| Compound | Symmetry | System | expt. | Functional | Remark | Result |
|---|---|---|---|---|---|---|
| Ga₃B₂As₅ | R3m | - | - | DFT-LDA | - | atomic volume 19 Å3/atom |
| MgZn₃Te₄ | P3m1 | - | MgZn3Te4 (alloy, F-43m): band gap 2.4 eV (UV-vis-NIR transmittance) | evGW0@r2SCAN | - | calculated bandgap 2.7 eV |
| B19 MoRh | Pmma | +2.4% uniaxial strain along [010], other dimensions held | - | GGA-PBEsol | without LO-TO splitting | top zone-centre optical mode 215 cm⁻¹ |
| BaAu₂PbTe₄ | I222 | - | - | r2SCAN+SOC | - | atomic volume 36 Å3/atom |
| CsGaH₄ | F4̄3m | - | - | PBEsol+D3(BJ) | - | atomic volume 18 Å3/atom |
| HfSc₃Co₂ | Fmm2 | - | - | SevenNet-0 (machine-learned potential) | without LO-TO splitting | top zone-centre optical mode 170 cm⁻¹ |
| LaTa₂Ir₂ | I4/mmm | - | - | HSE06 hybrid DFT | - | density of states within about 0.2 eV of the Fermi energy 0.544 states/eV per atom; modulus of rigidity (Hill average) 62.94 GPa; VRH-averaged elastic modulus E 167.4 GPa; elastic stiffness c11 278.3 GPa; elastic stiffness c12 131.4 GPa; elastic stiffness c13 118.0 GPa |
| BaPb₂SrO₄ | Cmmm | - | - | LDA (VWN) | doubtful: it includes the strain energy of another functional's geometry | Ba₃SrO₄–Pb₃SrO₄ mixing energy (Cmmm endmembers as reference) -36.88 meV/atom |
| CuAu₃Sn₄Sb₄ | P4̄3m | - | - | SevenNet-0 (machine-learned potential) | - | Γ-point frequency of the computational cell's topmost phonon branch 102.0 cm⁻¹; AuSnSb–CuSnSb mixing energy (F4̄3m endmembers as reference) 1.369 meV/atom |
| RbSnInBr₅Cl | P1 | - | - | HSE06 hybrid DFT | doubtful: the cells may differ in a second way, such as a distortion that only some of them made, so their differences needn't come from the stated change | calculated bandgap 3.2 eV |
| LT-TiPtGe | - | biaxial ε∥ = -3%, (110) plane | - | DSH+SOC | - | calculated bandgap 1.2 eV |
| Pt₂CuGa | Cmmm | - | - | optB86b-vdW | - | density of states within about 0.2 eV of the Fermi energy 0.304 states/eV per atom; Fermi velocity averaged over the Fermi surface 7.622 10⁵ m/s |
| Ag₂Ge | P1̄ | - | - | r2SCAN meta-GGA | - | density of states within about 0.4 eV of the Fermi energy 0.312 states/eV per atom; Γ-point frequency of the computational cell's topmost phonon branch 142.0 cm⁻¹ |
| hafnium(IV) oxide | P4₂/nmc | 2.5 GPa | HfO2 (phase not stated) at ambient pressure: Poisson's ratio 0.2 | r2SCAN meta-GGA | - | elastic stiffness c33 351.6 GPa; elastic stiffness c44 30.33 GPa; Poisson's ratio (Voigt–Reuss–Hill average) 0.337 |
| LaNi2Ag3 | P6/mmm | - | - | SevenNet-l3i5 (machine-learned potential) | without LO-TO splitting | top zone-centre optical mode 239 cm⁻¹ |
| Y₃AlSb₄ | R3m | - | - | MS-PBEl | - | atomic volume 39 Å3/atom |
| Pt4AgTiCu4 | Pmmm | - | - | CHGNet 0.3.0 (machine-learned potential) | - | minimum optical phonon frequency ω_min at the Γ point (imaginary modes negative) 24.19 cm⁻¹ |
| LiCdSBr | P3m1 | - | - | r2SCAN meta-GGA | - | atomic volume 26 Å3/atom |
| ZrZn₇ | Fm3̄m | - | - | HSE06 hybrid DFT | - | density of states within about 0.2 eV of the Fermi energy 0.410 states/eV per atom |
| In₂Ga₂N₃As | Pm | - | - | HSE06 hybrid DFT | - | formation energy from the elements 0.0 eV/atom |
| MgHgSe2 | P3m1 | - | - | WC | - | formation energy from the elements -0.8 eV/atom |
| Ti6ZnAl | Pm-3 | - | - | HSE06 hybrid DFT | - | density of states within about 0.2 eV of the Fermi energy 0.672 states/eV per atom; modulus of rigidity (Hill average) 71.20 GPa; VRH-averaged elastic modulus E 177.3 GPa; elastic stiffness c11 220.1 GPa; elastic stiffness c12 64.12 GPa; elastic stiffness c44 66.99 GPa |
| WAlS₄ | Cmmm | - | - | optB88-vdW | - | density of states within about 0.4 eV of the Fermi energy 0.552 states/eV per atom |
| WPd₂ | Immm | - | - | GGA-PBEsol | - | incompressibility 272 GPa |